DFT results

Ta3CN2 (space group Amm2, orthorhombic), (010) surface plane, 18.3 Å film | PET-MAD-S 1.6 (machine-learned potential) | surface energy per unit area 3.1 J/m^2
MoVS2Se2 (space group P3m1, trigonal), point defect As_Se (next to 3 Mo), 1 in 8 | PBE+D3(BJ) | electronic density of states near the Fermi level (within about 0.4 eV) 0.451 states/eV per atom | near-EF spin polarization -19.38 % | total magnetization of the cell 3.133 μB | largest single-site spin moment (m_max) 0.770 μB
Ru3Ga (space group P6_3/mmc, hexagonal) | GGA-PBE | cell parameter a 5.450 Å | lattice constant c 4.358 Å | density 11.05 g/cm³ | average nearest-neighbor distance 2.671 Å | smallest interatomic separation 2.671 Å
quaternary Heusler MnFeCoSi, neutral point defect Co_Si, 32-atom cell, from the pure elements | DFT-LDA | formation energy E_f 2.0 eV
Hf2ZrTiCu4Si8 (space group I4mm, tetragonal) | r²SCAN | calculated electronic band gap 0.0 eV
CsI (space group Fm-3m), (110) surface, 13.5 Å film | GGA-PBEsol | ionization potential 5.1 eV [experimental value: CsI (Pm-3m): ionisation energy = 6.4 eV (photoemission threshold)]
Co2Al3 (space group C2/m, monoclinic), (100) surface plane, 7.4 Å film | r²SCAN (remark: doubtful: it includes the strain energy of another functional's geometry) | surface energy per unit area 1.1 J/m^2
aurous iodide (AuI) (space group P4_2/ncm, tetragonal), under +3% of biaxial strain in the (001) plane | HSE03 | calculated widest gap in the density of states around EF 2.293 eV | calculated highest occupied to lowest unoccupied eigenvalue gap 2.293 eV
Al3P2As (space group P3m1, trigonal) | r²SCAN | calculated direct band gap 2.895 eV
SnSi3C2Ge2 (space group Pm), P substituting for C (next to 3 Si and 1 Sn), 25% P | GGA-PBEsol | cell parameter a 5.112 Å | unit-cell parameter b 3.782 Å | lattice constant c 7.288 Å | average nearest-neighbor distance at the 4-coordinate dopant site 2.379 Å | relative change in mean atomic volume 7.007 %
rhombohedral BiAlO3, (11-20) surface plane, 10.8 Å film | GGA-PBEsol | CBM depth below vacuum 3.5 eV
Be4MnRu (space group P6_3mc, hexagonal), neutral point defect Ru_Mn, 36-atom cell | GGA-PBE | average nearest-neighbor outward relaxation at the defect site 0.005 Å | largest host-atom relaxation distance 0.035 Å
millerite (nickel sulphide) (space group R3m, rhombohedral), (11-20) surface plane, 4.7 Å film | GGA-PBEsol | workfunction 5.1 eV
RuWO5 (space group Amm2), (010) surface, 3.9 Å film | DFT-LDA (remark: doubtful: it includes the strain energy of another functional's geometry) | surface energy per unit area 0.8 J/m^2
NaGeNO (space group Pca2_1, orthorhombic), (100) surface plane, 14.0 Å film | GGA-PBE (remark: doubtful: it includes the strain energy of another functional's geometry) | surface energy per unit area 1.0 J/m^2
Pb2Sn4Se3Te3 (space group P2/m, monoclinic), point defect Bi_Pb (next to 2 Se and 4 Te), 1 in 4 | GGA-PBEsol | calculated highest occupied to lowest unoccupied eigenvalue gap 0.000 eV
B1 lanthanum monophosphide | GGA-PBEsol | cell volume per atom 27 Å³/atom [experimental value: volume = 27.34 Å³/atom (diffraction)]
TaMoN (space group P4/nmm, tetragonal), (100) surface plane, 6.1 Å film | r²SCAN (remark: doubtful: it includes the strain energy of another functional's geometry) | surface energy per unit area 3.3 J/m^2
BiSbTe3, point defect Pb_Sb in a sheet, under +3% of biaxial strain in its plane, 25% Pb | DFT-LDA | distance between the outermost atomic planes 7.172 Å | average nearest-neighbor distance at the 6-coordinate dopant site 3.167 Å | relative variation of the area per atom 0.000 %
B20 PtAl (space group P2_13, cubic), (001) surface plane, 9.8 Å film | PET-OMAD-S (machine-learned potential) | surface energy per unit area 1.6 J/m^2
W2Mo2S7Se (space group P3m1) | GFN1-xTB (tight binding) (remark: doubtful: it relaxed to a cell whose proportions differ from the given one's by over 8%) | polycrystalline shear modulus in the Voigt-Reuss-Hill approximation 30.24 GPa | Young's modulus (Voigt–Reuss–Hill average) 77.20 GPa | single-crystal elastic constant C11 174.6 GPa | single-crystal elastic constant C12 37.06 GPa
α-PbO (space group P4/nmm), sheet, 2 layers | HSE06@PBE | calculated electronic band gap 3.0 eV [experimental value: bulk PbO (P4/nmm): band gap = 1.94 eV (300 K, optical absorption)]
cadmium diiodide (CdI2) (space group R3m, rhombohedral) | SevenNet-l3i5 (machine-learned potential) (remark: doubtful: it includes the strain energy of another functional's geometry) | formation enthalpy -0.7 eV atom⁻¹ [experimental value: CdI2 (phase not stated): formation enthalpy = -203 kJ/mol (298 K)]
Pb4SnS2Se3 (space group C2/m), neutral Pb vacancy (site 2 of 2), 30-atom cell | r²SCAN | average nearest-neighbor outward relaxation at the defect site 0.119 Å | largest host-atom relaxation distance 0.287 Å
Mg7S6Se (space group Imm2, orthorhombic), point defect Sb_S (site 2 of 3), 8.33% Sb | PBEsol0 | calculated widest gap in the density of states around EF 1.635 eV | calculated highest occupied to lowest unoccupied eigenvalue gap 0.000 eV
InAl2GaO6 (space group Cm, monoclinic) | PBE+D3(BJ) (remark: doubtful: it includes the strain energy of another functional's geometry) | mixing energy relative to InGa3O6 and InAl3O6 in the Cm structure 3.067 meV per atom
TiPdSi2 (space group Pmn2_1, orthorhombic), (100) surface plane, 7.8 Å film | optB88-vdW | workfunction 4.8 eV
CoCrCl6, sheet | GGA-PBEsol | largest single-site spin moment (m_max) 2.755 μB
Bi2Sb2SeTe5, point defect I_Te (next to 1 Bi and 2 Sb) in a sheet, 20% I | GGA-PBE | calculated widest gap in the density of states around EF 0.578 eV | calculated highest occupied to lowest unoccupied eigenvalue gap 0.000 eV
PdTa2S3Se3 (space group Cm, monoclinic), neutral point defect v_S (site 3 of 3), 27-atom cell, from the pure elements | PBE+D3(BJ) | formation energy E_f 2.6 eV
Y2TaNbO8 (space group P1) | GW (G₀W₀@PBE) | calculated electronic band gap 4.2 eV
α-MoO3 (space group Pnma), sheet, 2 layers | r2SCAN+rVV10 | ionization potential 8.8 eV [experimental value: MoO3 (Pnma): ionisation energy = 9.5 eV]